Calculated properties

PBE+D3(BJ) predicts that trigonal Te (P3121) (-0.75% uniaxial strain along [11-20]) has a volume per atom of 31.7 Å³ per atom. When unstrained Te (P3121) is measured, the volume is 34.00 Å³/atom (diffraction).